Formula	Space group	Case	Theory	Remark	Result	observed
Ni4As3Bi	Imm2	(100) facet, 9.2 Å thick film	PBEsol	-	surface energy per unit area 1.0 J m⁻²	-
HfVN2	P-6m2	(11-20) facet, 7.4 Å thick film	PBE	-	WF 3.9 eV	-
Sn2Sb2Te5	Cm	(010) facet, 9.3 Å thick film	PBEsol	-	surface energy per unit area 0.3 J m⁻²	-
PbHgSe2	R3m	nanosheet, number of layers: 2	LDA	-	cleavage energy Ecl 0.2 J m⁻²	-
In4GaP4As	Cm	-	PBE+D3(BJ)	doubtful: it includes the strain energy of another functional's geometry	E_form -0.2 eV atom⁻¹	-
alpha-cristobalite GeO2	P41212	(001) surface, 7.3 Å film	LAK	-	IP 8.5 eV	-
hexagonal TiB2	-	neutral O_{i} defect, 24-site supercell	PBEsol	-	average DOS within approximately ±0.4 eV of the Fermi level 0.182 states/eV per atom	-
In4Sb3As	P-43m	neutral V_{Sb} defect, 32-site supercell, all Δμ = 0 relative to the elemental phases	PET-OMat-S (machine-learned potential)	-	ΔEf 2.0 eV	-
BaSrMg2	-	(010)-oriented film, thickness ≈ 8 Å, indices referred to the ordered cell, Rb substituted for the outermost Ba	PBE	-	WF 2.4 eV	-
ZrNi5	F-43m	neutral V_{Ni} defect (6-fold site), 24-atom simulation cell, Zr-rich chemical potentials	optB88-vdW	doubtful: it includes the strain energy of another functional's geometry	ΔEf 0.9 eV	-
Al4HfTiO10	Amm2	N_{O} defect (next to 2 Al and 2 Hf), doped with 10% nitrogen	B3LYP	-	computed largest Eg near the Fermi energy 2.145 eV; computed E_gap (HOMO-LUMO) 0.920 eV; total magnetic moment per cell 0.999 μB; max. atomic spin moment ms 0.556 μB	-
GaAl2	Immm	-	r2SCAN	doubtful: it includes the strain energy of another functional's geometry	E_form 0.1 eV atom⁻¹	-
IrCuAl2	P4/mmm	(110) facet, 4.2 Å thick film	PBEsol	-	WF 4.9 eV	-
A7 Sb	-	Pb_{Sb} defect, 1 in every 32 substituted	PBE	doubtful	average DOS within approximately ±0.4 eV of the Fermi level 0.204 states/eV per atom	-
CaCu2O2	I41/amd	-	PBE	-	volume per atom 14 Å³/atom	-
Cs2PbGeI6	Fm-3m	-	PBEsol	-	volume per atom 44 Å³/atom	-
Ni3SO6	R3	-	r2SCAN+rVV10	not the ground state	computed largest Eg near the Fermi energy 1.468 eV; computed E_gap (HOMO-LUMO) 1.468 eV	-
Cd5S3Se2	R3m	(11-20) surface, 6.4 Å film	PBE	-	average nearest-neighbour interatomic distance 2.539 Å; slab thickness between the outermost nuclei 4.762 Å; closest atom–atom distance 2.488 Å	-
IrCo2	Immm	neutral V_{Ir} defect, 24-atom supercell at +4.5% equibiaxial strain parallel to (010), Co-rich growth conditions	PET-OMat-S (machine-learned potential)	-	ΔEf 2.0 eV	-
wurtzite ZnS	P63mc	(10-10) facet, 9.8 Å thick film	PBE	-	E_vac − E_CBM 3.6 eV	ZnS (phase not stated): electron affinity 3.9 eV (300 K)
C40 TaSi2	P6222	(0001) facet, 6.6 Å thick film	PBE	-	WF 4.4 eV	TaSi2 (P6222): work function 4.71 eV (298 K)
WTi3Si3Ge	Pm	-	PBE	-	average DOS within approximately ±0.4 eV of the Fermi level 0.591 states/eV per atom	-
Li3NbTe4	P-43m	-	PBEsol	-	harmonic mean of the directional hole effective masses 1.124 m0; polycrystalline shear modulus in the Voigt-Reuss-Hill approximation 2.78 GPa; E_Hill 7.45 GPa; single-crystal elastic constant C11 20.27 GPa; single-crystal elastic constant C12 1.62 GPa; single-crystal elastic constant C44 0.84 GPa	-
PtSeTe	P3m1	(11-20) facet, 5.9 Å thick film	r2SCAN	doubtful: it includes the strain energy of another functional's geometry	surface energy per unit area 0.8 J m⁻²	-
MgOsO3	R-3c	-	AM05	-	average DOS within approximately ±0.4 eV of the Fermi level 0.539 states/eV per atom	-
Li3Ag	P63/mmc	-	r2SCAN	-	average DOS within approximately ±0.4 eV of the Fermi level 0.339 states/eV per atom	-
hexagonal La2O3	P-3m1	(0001) facet, 18.1 Å thick film	PBEsol	-	IP 5.5 eV	-
cubic perovskite BaTiO3	-	-	PET-MAD-S 1.6+D3(BJ) (machine-learned potential)	-	volume per atom 13 Å³/atom	volume 12.86 Å³/atom (diffraction)
tetragonal gamma-LiAlO2	-	neutral V_{Li} defect, 32-site supercell	PBEsol	-	total magnetic moment per cell 1 μB; max. atomic spin moment ms 0.140 μB	-
α-GeSe	Pnma	-	LDA	-	volume per atom 21 Å³/atom	volume 22.91 Å³/atom (diffraction)
In5PAs4	Cm	neutral V_{In} defect (site 1 of 5), 30-site supercell	HSEsol	doubtful	total magnetic moment per cell 0.007 μB; max. atomic spin moment ms 0.007 μB	-
InGa2PAs2	Imm2	(100) surface, 6.1 Å film	HSE06@PBE	-	IP 5.5 eV	-